Computed values

At the DFT (PBE) level, GeHfO4 (Cmmm) shows a volume of 11.4 Å³ per atom. In the lab, GeHfO4 (I41/a) shows a volume of 10.34 Å³/atom (diffraction). According to PET-OMat-S (machine-learned potential), SnZnTe2 (R-3m) has an elastic constant C44 of 15.36 GPa, a Poisson's ratio (Hill average) of 0.347, a longitudinal speed of sound in a polycrystal of 3.143 km/s, a transverse speed of sound in a polycrystal of 1.522 km/s and an elastic Debye temperature of 167.6 K. At the DFT (PBEsol) level, Co4B3 (C2/c) (ε_[010] = +3%, uniaxial) shows a computed band gap of 0.00 eV. At the non-SCC DFTB (tight binding) level, Si5C3 (P-43m) (remark: without LO-TO splitting) shows a top optical phonon of 739 cm⁻¹. At the HSE06@PBE level, ordered Sn1.5Ge1.5N4 (Pm) (+2.25% isotropic strain within the (100) plane) shows a computed smallest direct gap of 1.648 eV. At the DFT (PBE) level, AgCuNiBi (F-43m) (remark: without LO-TO splitting) shows a top optical phonon of 131 cm⁻¹. At the DFT (LDA) level, SrPd2Ge2 (I4/mmm) (at 8 GPa) shows a volume of 17.6 Å³ per atom. At the DFT (PBE) level, SiGe3 (P63mc) shows a density of 4.477 g/cm³, a mean distance to the nearest neighbour of 2.448 Å, a lattice constant a of 4.002 Å, a lattice constant c of 13.15 Å and a mean distance from the Si site to its 4 nearest neighbours of 2.442 Å. At the MEAM (force field) level, NiCu (Pmmn) (+0.75% isotropic strain within the (001) plane) shows a volume of 11.5 Å³ per atom. According to PET-OMat-S (machine-learned potential), ordered NiGe0.125Si0.875 (Pm) (remark: without LO-TO splitting) has a top optical phonon of 400 cm⁻¹. At the MACE-MPA-0 (machine-learned potential) level, Y2GeSiO7 (Cm) (ε_[001] = -1.5%, uniaxial) shows an energy relative to the unstrained cell of 1.023 meV/atom and a uniaxial stress, positive in tension of -1.548 GPa. According to DFT (PBE), ordered RuGe0.5Si0.5 (P2_1) (ε_[010] = +1.6%, uniaxial) has a lattice constant a of 4.783 Å, a lattice constant b of 4.893 Å, a lattice constant c of 4.795 Å, a density of 8.964 g/cm³, a mean distance to the nearest neighbour of 2.430 Å and a shortest distance from Ru to its first shell of neighbours of 2.417 Å.